At the rev-vdW-DF2 level, neutral tungsten on the selenium site (W_Se) in WSSe [P6̄m2] (24-atom supercell) shows an average outward movement of the atoms coordinating the defect site of -0.091 angstrom and a maximum host-atom displacement of 0.091 angstrom.

When AuRbI3 (C2/m) is measured, the volume is 40.85 Å³/atom (295 K, diffraction). At the PBEsol level, AuRbI₃ [C2/m] shows a cell volume per atom of 39.1 Å³ per atom.